Calculated properties

1. LiIrAs₂O₆ [R3]: HSE06 hybrid DFT (remark: doubtful: it relaxed to a cell whose proportions differ from the given one's by over 8%) elastic-constant Debye temperature TD 280.8 K
2. SrMgZnAl₂ [I-4m2]: v2-sregTM mean density of states in a window of roughly ±0.2 eV centred on EF 0.445 states/eV per atom
3. CrAg₅ [Cmmm]: WC (remark: doubtful: it includes the strain energy of another functional's geometry) formation energy from the elements 0.17 eV atom⁻¹
4. ordered In₀.₄Al₀.₆As [I-4m2], at 1 GPa: HSE06 hybrid DFT wavenumber of the lowest-lying optical phonon at the Brillouin zone centre (negative if imaginary) 50.77 cm⁻¹
5. HfVS₂Se₂ [C2/m]: HSE06 hybrid DFT calculated band gap Eg 0.00 eV
6. chalcopyrite zinc tin phosphide [I-42d], ε_biax = +0.8% in the (100) plane: DFT (PBEsol) total energy per atom referenced to zero strain 0.951 meV atom⁻¹, mean in-plane stress σ∥ (positive = tensile) 0.847 GPa
7. Mn₃PdPt₂Ni₆ [C2/m]: WC magnetic moment per atom 1.20 μB per atom
8. CoPt3O6 [Cmmm], at 8 GPa: r2SCAN meta-GGA (remark: not the ground state; without LO-TO splitting) highest-frequency Γ mode without LO–TO splitting 772 cm⁻¹
9. MnAlGe [I4mm], on the lattice of MnAlSi: DFT (PBEsol) wavenumber of the lowest-lying optical phonon at the Brillouin zone centre (negative if imaginary) 263.2 cm⁻¹
10. GaVO₄ (gallium vanadate) [P2/c], same cell size and shape as InVO₄: DFT (PBEsol) wavenumber of the lowest-lying optical phonon at the Brillouin zone centre (negative if imaginary) -76.35 cm⁻¹, average ε∞ 7.431, isotropically averaged refractive index n(λ → ∞) 2.726
11. W₃N [P6₃22]: DFT (PBEsol) phonon contribution to the basal-plane electrical resistivity at 300 K 51.00 μΩ·cm, phonon contribution to the c-axis resistivity at 300 K 41.99 μΩ·cm, electron-phonon coupling parameter 0.735, mean free path of electrons at 300 K 2.671 nm
12. Cu2CoSnSe4 [I-42m]: SCAN+rVV10 magnetic moment per atom 0.00 μB per atom
13. PtRhB2 [I-4m2], at 4.5 GPa: DFT (PBEsol) wavenumber of the lowest-lying optical phonon at the Brillouin zone centre (negative if imaginary) 118.0 cm⁻¹
14. MgZn₂O₃ [Immm]: SevenNet-l3i5 (machine-learned potential) formation energy from the elements -1.77 eV atom⁻¹
15. stannite copper manganese tin sulfide [I-42m]: r2SCAN+rVV10 magnetic moment per atom 0.62 μB per atom [measured: saturation moment per atom 0.5875 μB (in a saturating field, 1.4 K, vibrating-sample magnetometry)]
16. Al₄NP₂As [Pm]: DFT (PBEsol) elastic-constant Debye temperature TD 505.1 K